Computed values

At the r2SCAN level, Au₂Al (I4₁/amd, tetragonal) shows a V/N of 17.2 Å³ per atom.
According to HSE06, ZrPd₆Sb (P4/mmm, tetragonal) has a V/N of 16.0 Å³ per atom.
At the r2SCAN level, BaSrSnBiO₆ (F4̄3m, cubic) shows a V/N of 15.2 Å³ per atom.
At the PBEsol level, ordered Hf₀.₇₅Zr₀.₂₅PtPd₂ (I4/mmm, tetragonal) shows a V/N of 15.6 Å³ per atom.
At the r2SCAN+rVV10 level, HfZr2Co (Cmc21) shows a V/N of 19.4 Å³ per atom.
According to r2SCAN+rVV10, MoSeTe (Imm2, orthorhombic) has a V/N of 23.2 Å³ per atom.
At the PBEsol level, Ca₂PdO₃ (Immm, orthorhombic) shows a V/N of 12.9 Å³ per atom.
At the r2SCAN level, BaI₄ (P1̄, triclinic) shows a V/N of 48.1 Å³ per atom.
At the r2SCAN level, Ir3Co4 (R3m) (remark: doubtful) shows a V/N of 12.6 Å³ per atom.
At the r2SCAN+D3(BJ) level, Cs₂AuCdO (P2₁/m, monoclinic) shows a V/N of 30.5 Å³ per atom.
According to PBEsol, Sr₆Co₂C₆P₅N (Pm, monoclinic) has a V/N of 20.4 Å³ per atom.
According to SevenNet-l3i5 (machine-learned potential), Cs₂CaClI₃ (Immm, orthorhombic) has a V/N of 47.9 Å³ per atom.
According to r2SCAN, BaPb3 (R-3m) has a V/N of 34.3 Å³ per atom.
At the PET-OMAD-S (machine-learned potential) level, ZrSi₂ (Cmcm, orthorhombic) shows a V/N of 16.3 Å³ per atom. As measured, it has a volume of 16.71 Å³/atom (diffraction).
According to SevenNet-0 (machine-learned potential), SrZnAsF (P4/nmm, tetragonal) has a V/N of 19.7 Å³ per atom.
At the PET-OMAD-S (machine-learned potential) level, ordered AlP₀.₂As₀.₂Sb₀.₆ (Imm2, orthorhombic) shows a V/N of 25.9 Å³ per atom.